First-principles data

Within v2-sregTM, CdPb3Te4 (Pmm2) (on the lattice of CdHg3Te4) is found to have a DOS within ~0.2 eV of E_F of 0.358 states/eV per atom.

Zn2Al3 (R-3m) was studied in HSE06 hybrid DFT (remark: doubtful: it includes the strain energy of another functional's geometry), where its formation energy equals 0.03 eV/atom.

Within HSE06 hybrid DFT, scandium disilicide (Cmcm) is found to have an atomic volume of 16.6 Å³/atom. Experiment gives ScSi2 (P6/mmm) a volume of 14.97 Å³/atom (diffraction).

Within r2SCAN+rVV10, SrSnBr₄ (P2/m) is found to have a cell parameter a of 6.201 angstrom, a unit-cell parameter b of 4.425 angstrom, a c-axis lattice parameter of 7.695 angstrom, a crystal density of 4.137 g/cc, an average nearest-neighbour interatomic distance of 3.003 angstrom and a mean interatomic distance between tin and its 6 nearest neighbouring atoms of 2.999 angstrom.

Within DFT-LDA, In₃Al₂GaSb₆ (P31m) (-0.75% equibiaxial strain in (0001)) is found to have an atomic volume of 30.5 Å³/atom.

Within r2SCAN meta-GGA, In₄GaSb₃Te₃ (Pmm2) is found to have a mean interatomic distance between indium and its 4 nearest neighbouring atoms of 2.828 angstrom.

Al₂Ga₃N₄P (Imm2) was studied in rMS-RPBEl, where its atomic volume equals 12.8 Å³/atom.

Within r2SCAN+rVV10, MgPbP₂O₈ (C2/m) is found to have an atomic volume of 11.7 Å³/atom.

Within DFT (PBEsol), VCo₃Al₂ (P4/mmm) (uniaxial strain ε = -2.4% along [001]) is found to have an average transverse strain of 1.001 %.

Within PBEsol+DMFT, niobium(IV) selenide (R3̄m) is found to have a largest long-lived d-shell local moment in the paramagnetic state of 0.201 μ_B, a max. d-shell μ_inst of 1.714 μ_B and a mass enhancement m*/m of 1.140.

Within HSE06 hybrid DFT, ordered Sc₀.₅Al₀.₅N (P4/mmm) (+2.4% equibiaxial strain in (001)) is found to have an atomic volume of 10.3 Å³/atom.

Within MGGAC, Sr₄AsBiO (I4mm) is found to have a calculated energy band gap of 1.81 eV.